First-principles data

GeHf2O6 in C2 | PBEsol | mean atomic volume: 16.9 Å³/atom
ordered ZnTe0.25S0.25Se0.5 in P3m1, (0001) plane strained biaxially by -1% | Stillinger-Weber (force field) | mean atomic volume: 23.4 Å³/atom
ilmenite-type SnCdO3, under uniaxial strain of +1.5% in the [0001] direction | PET-OMat-S (machine-learned potential) | mean atomic volume: 13.7 Å³/atom
In3NAs2 in Imm2, (001) plane strained biaxially by +3% | PW91 | mean atomic volume: 24.6 Å³/atom
AlZr4N3 in P6_3/mmc, at p = 5 GPa | PBEsol | mean atomic volume: 13.6 Å³/atom
Sc6GaC2Bi in P4/mmm, under uniaxial strain of +1% in the [001] direction | PET-MAD-S 1.6 (machine-learned potential) | mean atomic volume: 18.4 Å³/atom
TiSnSrBaO6 in Pmm2 | SevenNet-l3i5 (machine-learned potential) | mean atomic volume: 13.6 Å³/atom
Ga2AsBr in R3m, -0.5% biaxial strain in the (0001) plane | rev-vdW-DF2 | mean atomic volume: 28.1 Å³/atom
ordered SrHf0.5Ti0.5O3 in Pmm2, (001) plane strained biaxially by -1.2% | SevenNet-0 (machine-learned potential) | mean atomic volume: 13.3 Å³/atom
Ti5FeSn2 in Amm2, at 15 GPa | MACE-MPA-0 (machine-learned potential) | mean atomic volume: 15.6 Å³/atom
Ge3Si3N8 in C2, -4.5% uniaxial strain along [001] | PBEsol | mean atomic volume: 10.4 Å³/atom
chalcopyrite AlCuS2 | LDA | mean atomic volume: 17.6 Å³/atom; vs observed: volume 18.57 Å³/atom (diffraction)
AuAgGa6 in R-3m | PBE | mean atomic volume: 19.5 Å³/atom
4H-Ge in P63/mmc, +3% biaxial strain in the (0001) plane | GFN1-xTB (tight binding) | mean atomic volume: 25.3 Å³/atom; vs observed: unstrained Ge (Fd-3m): volume 22.64 Å³/atom (298 K, diffraction)
ordered PbS0.25Se0.75 in Pmm2 | rev-vdW-DF2 | mean atomic volume: 28.7 Å³/atom
HoCo2Ga2 in Fddd | PBE | mean atomic volume: 16.6 Å³/atom
SnSi3 in P3m1 | PBEsol | mean atomic volume: 23.3 Å³/atom
NiCo2Fe in P4/mmm | MACE-MPA-0 (machine-learned potential) | mean atomic volume: 11.3 Å³/atom
Ga2NiGd in Cmmm | PET-OMat-S (machine-learned potential) | mean atomic volume: 18.6 Å³/atom
GaInO3 in P63/mmc | r²SCAN | mean atomic volume: 11.5 Å³/atom; vs observed: volume 11.42 Å³/atom (diffraction)
WNbO5 in I4mm, at p = 1.5 GPa | PBEsol | mean atomic volume: 18.1 Å³/atom
In4N3As in Amm2 | MACE-MPA-0 (machine-learned potential) | mean atomic volume: 18.9 Å³/atom
GaN, (11-20) plane strained biaxially by -3% | GFN1-xTB (tight binding) | mean atomic volume: 12.5 Å³/atom; vs observed: unstrained GaN (P63mc): volume 11.52 Å³/atom (diffraction)
wurtzite CdS | r²SCAN | mean atomic volume: 25.5 Å³/atom; vs observed: volume 25.12 Å³/atom (diffraction)